crystal	symmetry	functional	V/N [A^3/atom]	experiment
Mg$_4$Bi$_3$	I-43d, #220	r2SCAN+rVV10	25.6	-
KLiTe	P4/nmm, #129	r2SCAN	30.1	volume = 30.12 Å³/atom (diffraction)
RbSc$_2$F$_7$	P4/mmm, #123	HSE06	17.6	-
BaPtF$_6$	R-3, #148	PBE	15.3	-
Ca3PrPd2Hg2	P4/mmm	r2SCAN	24.4	-
ScP$_2$	P2$_1$/c, #14	r2SCAN	17.1	-
Li2SrSb2	I4/mmm	PBE	25.7	-
ZrCu$_2$Si$_2$	I4/mmm, #139	r2SCAN	14.2	-
BeCoO$_2$	I-42d, #122	r2SCAN+U	9.0	-
BaHgO$_2$	P6$_3$/mmc, #194	r2SCAN	23.5	BaHgO2 (P6322): volume = 20.59 Å³/atom (diffraction)
SrGaSiH	P3m1, #156	PBE	19.0	volume = 19.00 Å³/atom (diffraction)
Mn$_3$Rh$_3$PdSn	R3m, #160	r2SCAN+rVV10	14.7	-